Computed values

monoclinic Hf3PTe3 in #11, (0 1 0) face, slab thickness = 9.6 Å; DFT-PBEsol; DOS within ~0.2 eV of EF: 0.461 states/eV per atom
tetragonal Al3As5B2 in #119, (1 0 0) face, slab thickness = 7.4 Å; HISS; calculated band gap Eg: 1.22 eV
orthorhombic Ba2Se4Si in #40, neutral missing Ba atom (8-fold site), 28 atoms/cell; PBE0 (remark: doubtful: a label or description may not fit the structure that was computed); calculated largest spacing between adjacent energy levels near the Fermi level: 2.440 eV; calculated E_LUMO − E_HOMO: 0.000 eV; total spin magnetic moment of the cell: 1.999 μ_B; largest atomic spin magnetic moment: 0.401 μ_B
KAuI4O12 in P1, Sn substituting for I (site 3 of 4), 12.5% Sn; DFT-PBEsol; total spin magnetic moment of the cell: 1 μ_B; largest atomic spin magnetic moment: 0.190 μ_B
hexagonal Cu3Mg2Zn in #194, Al-on-Zn substitution, substituted fraction x = 1/6; DFT-r2SCAN; DOS within ~0.4 eV of EF: 0.316 states/eV per atom
La5GeSe4 in I4/m, neutral Ge-on-Se antisite, 30-atom cell; r2SCAN+SOC; DOS within ~0.4 eV of EF: 0.417 states/eV per atom
tetragonal CdSTe2Zn2 in #119, neutral Zn self-interstitial, 30 atoms/cell; evGW@r2SCAN; calculated largest spacing between adjacent energy levels near the Fermi level: 2.053 eV; calculated E_LUMO − E_HOMO: 2.053 eV
rhombohedral IrOSc3 in #167; DFT-PBEsol; V/N: 15.7 A^3/atom
Ca2Zn3Al in Cm, (010) surface, 8.9 Å film; optB86b-vdW (remark: doubtful: it includes the strain energy of another functional's geometry); surface energy: 1.10 J m-2
VCl3 in P-31m, sheet, 1 layer; r2SCAN+D3(BJ); magnetic moment: 0.50 μB per atom
tetragonal AsSbU in #129, neutral missing U atom, relative to the pure elements, supercell of 24 atoms; DFT (LDA) (remark: doubtful: it includes the strain energy of another functional's geometry); E_f: 3.04 eV
Hf10Ga6N in P-31m, (10-11) surface, 8.7 Å film; DFT-r2SCAN; surface energy: 2.08 J m-2
orthorhombic GeIrPr in #62; DFT-r2SCAN; V/N: 19.6 A^3/atom
monoclinic CuGaS2 in #12; DFT-r2SCAN; calculated band gap Eg: 0.80 eV; vs experiment: CuGaS2 (I-42d): band gap = 2.5 eV (10 K, free-exciton photoluminescence)
Mg2Pt5Sb in Pbam, Pb substituting for Sb, 1 in 4; DFT-PBEsol; DOS within ~0.4 eV of EF: 0.331 states/eV per atom
tetragonal Ga3Mo in #136, neutral H interstitial, in the gallium-rich limit, using a cell of 32 atoms; PET-OMAD-S (machine-learned potential); E_f: -0.12 eV